| Crystal | Space group | System | Functional | Remark | Result | expt. |
|---|---|---|---|---|---|---|
| ordered Sr0.25Ca0.75O2 | P2, monoclinic | - | r2SCAN | - | hole conductivity effective mass (directional harmonic mean) 1.510 m₀; max. Γ phonon freq. (computed cell) 890.4 cm^-1; formation energy referenced to the C2/c phases of SrO2 and CaO2 12.11 meV atom⁻¹ | - |
| CsNaS | P-6m2, hexagonal | - | PBEsol | - | mean atomic volume 31 Å3/atom | CsNaS (P4/nmm): volume 30.43 Å³/atom (diffraction) |
| Ra2ZnWO6 | Fm-3m, cubic | - | HISS | - | calculated band-gap energy 5.3 eV | - |
| CsRbLi4P2 | Pmm2 | - | DD-r2SCANH | - | calculated band-gap energy 2.1 eV | - |
| ZrRu2Sn | Fm-3m | -1% biaxial strain in the (001) plane | HISS | without LO-TO splitting | highest phonon wavenumber at q = 0 (without LO–TO splitting) 244 cm^-1 | - |
| BeHg2Se3 | Cmc2_1, orthorhombic | - | PBEsol | - | E_form -0.4 eV per atom | - |
| TiMoPt6 | P4/mmm, tetragonal | - | vdW-DF-cx | - | net magnetic moment μ 0.2 Bohr magnetons per atom | - |
| Rb2SBr6 | Fm-3m, cubic | - | r2SCAN | without LO-TO splitting | highest phonon wavenumber at q = 0 (without LO–TO splitting) 299 cm^-1 | - |
| GaAl3P3As | Pm, monoclinic | - | PBEsol | - | lowest optical-branch frequency at the BZ center (negative for an imaginary mode) 74.87 cm^-1 | - |
| HfPt2 | I4/mmm, tetragonal | - | PET-MAD-S 1.6 (machine-learned potential) | - | mean atomic volume 17 Å3/atom | - |
| SrLuAgSe3 | Cmcm, orthorhombic | at the lattice parameters of SrLaAgSe3 | PBEsol | - | lowest optical-branch frequency at the BZ center (negative for an imaginary mode) 23.72 cm^-1; orientationally averaged electronic relative permittivity εr,∞ 7.501; polarization-averaged long-wavelength refractive index 2.739 | - |
| CsK2P | Fm-3m, cubic | - | LDA | - | Poisson's ratio (Hill) 0.277; polycrystalline longitudinal sound velocity 3.303 km/s; polycrystalline shear wave velocity 1.835 km/s; θD from the mean sound velocity 194.6 K | - |
| NaBi2TaO6 | R3, rhombohedral | - | mBEEF | doubtful: it includes the strain energy of another functional's geometry | E_form -2.0 eV per atom | - |
| 8H-SiC | - | 4 GPa | r2SCAN | - | cell length a 3.062 Å; length of lattice vector c 20.02 Å; mass per unit volume 3.277 g/cc; average nearest-neighbor distance 1.875 Å; minimum first-shell distance around Si 1.874 Å; distance from Si to its farthest first-shell neighbor 1.882 Å | SiC (8H, P63mc) at ambient pressure: a = 3.079, c = 20.147 Å (300 K); SiC (moissanite (hexagonal), P63mc) at ambient pressure: density 3.2 g/cm³ |
| Al3B2P3As2 | R3m, rhombohedral | - | HSEsol | - | bulk elastic modulus 104 GPa | - |
| KSbS2 | C2/c | -1.5% uniaxial strain along [010] | HSE06 | - | calculated band-gap energy 2.3 eV | unstrained KSbS2 (C2/c): band gap 1.67 eV (polycrystal, 300 K, database entry flagged as not calculated) |
| TiSi3C4 | Amm2, orthorhombic | +1.5% uniaxial deformation along [010] | r2SCAN | - | distance from Si to its farthest first-shell neighbor 1.950 Å; avg. transverse strain εT -0.378 % | - |
| RbNa2TaSe4 | I-42m, tetragonal | 4 GPa | r2SCAN | - | static dielectric constant κ 9 | - |
| Ni2CuAl | I4/mmm, tetragonal | - | r2SCAN | - | ab-plane ρ × λ 14.21 10⁻¹⁶ Ω m²; product of resistivity and electron mean free path along the c direction 6.038 10⁻¹⁶ Ω m²; ΔE (vs. P4/mmm phase) 6.70 meV atom⁻¹ | - |
| α-ZnP2 | P4_32_12, tetragonal | -2.25% uniaxial deformation along [001] | PBEsol | - | strain energy 3.140 meV atom⁻¹; uniaxial normal stress (compression negative) -2.278 GPa | - |
| CaYSbS | R3m | - | PBEsol | - | θD from the mean sound velocity 307.1 K | - |
| VMoN | P4/nmm | - | PBEsol | - | mean atomic volume 11 Å3/atom | - |
| Li2ZnSiSe2S2 | C2, monoclinic | - | HSE06 | - | calculated band-gap energy 4.1 eV | - |
| Fe2CoGe | P4/mmm | +1% biaxial strain in the (100) plane, other dimensions held | r2SCAN | - | N(E) within ~0.2 eV of EF 0.597 states/eV per atom; average Fermi velocity 4.468 10⁵ m/s; spin polarization around the Fermi energy -43.75 %; highest spin magnetic moment among all atomic sites 2.936 μ_B; strain energy 2.417 meV atom⁻¹; mean biaxial stress (tension positive) 3.304 GPa | - |